{"formula": "SrCa2Br6", "sg": "P321", "xc": "r2SCAN+rVV10", "net magnetic moment [μB/atom]": 0.00}
{"formula": "orthoferrite FeSmO3", "xc": "HSE06", "remark": "4f moments left out", "largest atomic moment [μB]": 3.98, "magnetisation [T]": 0.00, "lead of parallel spins over the best other order [meV per magnetic atom]": -199, "experiment": "saturation magnetisation = 0.008394 T (weak ferromagnetism of canted antiferromagnet)"}
{"formula": "Fe5Be2Si3", "sg": "R-3m", "xc": "r2SCAN", "formation energy [eV/atom]": -0.20}
{"formula": "Na2B3O", "sg": "No. 63", "xc": "r2SCAN+rVV10", "formation energy [eV/atom]": -0.60}
{"formula": "ScMgYO4", "sg": "No. 36", "xc": "PBE", "density [g/cm³]": 4.54, "energy above competing phases [meV/atom]": 62, "cohesive energy [eV/atom]": 6.44}
{"formula": "Ga4Ni5", "sg": "No. 148", "case": "treated as non-magnetic", "xc": "r2SCAN", "calculated band gap [eV]": 0.00}
{"formula": "CsPO2F2", "sg": "I41md", "xc": "r2SCAN+rVV10", "formation energy [eV/atom]": -2.73}
{"formula": "RaAg2SiSe4", "sg": "I222", "xc": "r2SCAN+rVV10", "volume [Å³/atom]": 26.7}
{"formula": "BiNi4Lu", "sg": "No. 216", "xc": "r2SCAN", "net magnetic moment [μB/atom]": 0.28}
{"formula": "CuNa3SeCl2", "sg": "No. 194", "xc": "HSE06", "calculated least direct gap [eV]": 1.76}
{"formula": "Sn2P2Se6", "sg": "P21/c", "xc": "r2SCAN+rVV10", "volume [Å³/atom]": 25.8, "experiment": "volume = 25.25 Å³/atom (diffraction)"}
{"formula": "CdRhLu4", "sg": "No. 216", "xc": "r2SCAN", "volume [Å³/atom]": 24.2}
{"formula": "AgAsS2", "sg": "Cc", "xc": "PBE", "volume [Å³/atom]": 23.6, "experiment": "AgAsS2 (R-3): volume = 21.44 Å³/atom (diffraction)"}
{"formula": "CuBaSi2O6", "sg": "No. 63", "xc": "r2SCAN", "calculated band gap [eV]": 2.07}
{"formula": "Al2VCs2As4", "sg": "No. 132", "xc": "r2SCAN+rVV10", "remark": "the magnetic order is undecided", "largest atomic moment [μB]": 1.06, "magnetisation [T]": 0.05, "size of the spin polarisation at Fermi level [%]": 100, "lead of parallel spins over the best other order [meV per magnetic atom]": 1.5}
{"formula": "LaSBr", "sg": "No. 14", "xc": "vdW-DF3-opt2", "calculated band gap [eV]": 2.56}
{"formula": "BiNa2K", "sg": "No. 225", "xc": "PBE", "formation energy [eV/atom]": -0.40}
{"formula": "EuGdAs", "sg": "I4/mmm", "xc": "r2SCAN", "largest atomic moment [μB]": 7.54, "magnetisation [T]": 2.16, "size of the spin polarisation at Fermi level [%]": 67, "lead of parallel spins over the best other order [meV per magnetic atom]": 42.6}
{"formula": "Rh8Co", "sg": "No. 139", "xc": "r2SCAN", "formation energy [eV/atom]": 0.03}
{"formula": "FeMn6CrTi4", "sg": "No. 166", "xc": "r2SCAN", "density [g/cm³]": 6.27, "energy above competing phases [meV/atom]": 43, "cohesive energy [eV/atom]": 3.95, "states at Fermi level [per eV per atom]": 0.60}
{"formula": "SnAu2HgSe4", "sg": "No. 7", "xc": "r2SCAN+rVV10", "bulk modulus [GPa]": 25}
{"formula": "Au4Al", "sg": "P4/mcc", "xc": "r2SCAN", "volume [Å³/atom]": 17.6, "experiment": "Au4Al (P213): volume = 16.59 Å³/atom (diffraction)"}
{"formula": "Ru4TaLaGe3", "sg": "No. 107", "xc": "r2SCAN", "net magnetic moment [μB/atom]": 0.00}
{"formula": "AuPd2NiFe4", "sg": "No. 123", "xc": "r2SCAN", "net magnetic moment [μB/atom]": 1.72}